## TlCuS in P4/nmm, tetragonal
HSE06 with spin-orbit coupling results
E_g,dir − E_g (HSE06+SOC): 0.60 eV
HSE06 band gap reduction due to spin-orbit coupling: 0.13 eV

## RbIn4Br5 in P4/mmm
r²SCAN+rVV10 results
E_f: -0.9 eV atom⁻¹

## Nb2GeB2 in P-6m2, hexagonal
PBEsol results
logarithmic average phonon frequency ω_log: 23.7 meV
clean-limit London penetration depth: 48 nm
clean-limit coherence length: 2174 nm
λ × mean-squared phonon energy: 440 meV²

## CuSc(CN2)2 in R-3m, rhombohedral
r²SCAN+D4 results
magnetic moment per atom: 0.0 μ_B/atom

## SnF3 in R-3
HSE06 results
theoretical smallest direct gap: 4.71 eV

## Sc2MoB6 in P6/mmm, hexagonal
r2SCAN results
ω_log (r2SCAN): 25.0 meV
λ_ep⟨(ħω)²⟩ with the r²SCAN functional: 394 meV²

## LiBi3O4Br2 in Amm2, orthorhombic
r2SCAN results
density: 7.42 g/cm^3
E_hull (compound itself excluded from the hull): -46 meV/atom
atomisation energy per atom: 3.69 eV atom⁻¹

## SrPdSi3 in I4mm, tetragonal
r2SCAN results
ρ(300 K) for 8 nm × 8 nm wire from r2SCAN: 32.3 μΩ·cm

## Rb2LiAlH6 in Fm-3m, cubic
the Bethe-Salpeter equation for an X-ray absorption spectrum (on r²SCAN's bands) results
Bethe–Salpeter Li 1s photoabsorption cross section at the lowest-energy peak: 15.7 Mb

## YTcRhB2 in Fdd2, orthorhombic
r2SCAN results
E_f: -0.6 eV atom⁻¹

## LaRhGe3 in I4mm, tetragonal
r²SCAN, from the Fermi surface results
average plasma frequency: 3.97 eV

## TlGaTe2 in I4/mcm
HSE06 results
theoretical smallest direct gap: 0.90 eV
theoretical band gap with SOC: 0.70 eV
expt.: band gap = 0.84 eV (thermal gap from electrical transport)

## LiOs2Be7Si2 in R3m, rhombohedral
r2SCAN results
volume per atom: 10 Å3/atom

## Na5O2 in R-3m, rhombohedral
r²SCAN+rVV10 results
density: 1.94 g/cm^3
E_hull (compound itself excluded from the hull): 103 meV/atom
atomisation energy per atom: 2.71 eV atom⁻¹
DOS(E_F): 0.10 per eV per atom

## Ca3Pd4In4 in I-43m, cubic
PBEsol with the coupling to phonons results
Sommerfeld coefficient: 10.71 mJ/(mol K²)

## CuBr (copper monobromide) in P4/nmm, tetragonal
r2SCAN results
density: 5.23 g/cm^3
E_hull (compound itself excluded from the hull): 51 meV/atom
atomisation energy per atom: 2.94 eV atom⁻¹
expt.: CuBr (F-43m): cohesive energy = 2.9 eV per atom; CuBr (sphalerite, F-43m): density = 5.26 g/cm³ (shock-synthesized, metastable contracted cell)